Computed values

formula; symmetry; system; functional; remark; result; observed
Cs₉PTe₃; Pm-3m; -; r2SCAN+rVV10; -; bulk modulus 13 GPa; -
ZrCu4Cd; F-43m; -; DFT-r2SCAN; -; volume 14.3 Å³/atom; -
Mg₂FeTi₃N₆; C2/m; -; DFT-r2SCAN; -; "density 4.76 g/cm³; energy above competing phases 21 meV/atom; cohesive energy 5.62 eV/atom; states at Fermi level 0.13 per eV per atom"; -
K₂Ag₂PdTe₃; P-4m2; -; DFT-r2SCAN; -; bulk modulus 29 GPa; -
Mg₃Mo₄N₈; P6₃/mmc; neutral nitrogen vacancy; DFT-r2SCAN; -; change of the net moment by a vacancy 0.00 μB; -
Y₂GaSn; P2₁/m; (111) surface plane; DFT-r2SCAN; -; surface energy 1.01 J/m2; -
Li₂Ga₂TiGeO₈; P2₁2₁2₁; -; DFT-r2SCAN; -; energy of formation -2.35 eV/atom; -
K4SiSeS3; P-43n; -; r2SCAN+rVV10; -; bulk modulus 25 GPa; -
LuZr2NiPt2Sn2Bi; C2221; (201) surface, no spin; DFT-r2SCAN; -; surface energy 1.65 J/m2; -
SrCu₃O₄; Cmmm; -; r2SCAN+U; -; "largest atomic moment 0.63 μB; magnetisation 0.00 T"; -
carbon dioxide; I-42d; -; DD-RSH-CAM; -; calculated band gap 12.48 eV; -
Hg₅Cd₅Te₂S₈; I-4; -; r2SCAN+rVV10; -; energy of formation -0.46 eV/atom; -
Hf₂AlN MAX phase; P6₃/mmc; -; r2SCAN+rVV10; -; "density 10.65 g/cm³; energy above competing phases 37 meV/atom; cohesive energy 6.69 eV/atom; states at Fermi level 0.32 per eV per atom"; -
MoSi₇Se₈S₇Cl; P1; -; optB88-vdW; -; energy of formation -0.47 eV/atom; -
Zn₇Ge(SH)₁₂F₄; C2; (10-1) surface plane; DFT-r2SCAN; -; surface energy 0.20 J/m2; -
alpha-lead orthovanadate; -; -; DFT-r2SCAN; -; net moment 0.00 μB/atom; -
yttrium hexaboride; Pm-3m; -; DFT-r2SCAN; -; bulk modulus 180 GPa; bulk modulus 165.9 GPa (cubic CaB6-type, 300 K, synchrotron X-ray diffraction in diamond anvil cell)
Sc₇Ge₂B₁₀Bi; P3m1; -; DFT-r2SCAN; -; energy of formation -0.74 eV/atom; -
Li₄Co₅Ge₃O₁₆; P2; -; r2SCAN+U; -; energy of formation -1.74 eV/atom; -
HfIr5Ga2; P4/mmm; -; DFT-r2SCAN; -; net moment 0.00 μB/atom; -
Ta₃Ru₁₂Ga₁₀Ge; Amm2; (001) surface plane; RPBE; on the GaGe side of (001), next to Ga and Ge; "barrier to splitting gaseous H2 in RPBE 0.48 eV; transition-state energy for splitting H2 in RPBE 0.48 eV; energy of H2's fragments side by side in RPBE -0.38 eV"; -
Ca₂MgTe₃; Cmc2₁; -; r2SCAN+rVV10; -; volume 30.0 Å³/atom; -
AgBO2; P21/c; -; DFT-HSE06; -; calculated least direct gap 3.11 eV; -
In₅Se; C2/m; -; DFT-r2SCAN; -; net moment 0.00 μB/atom; -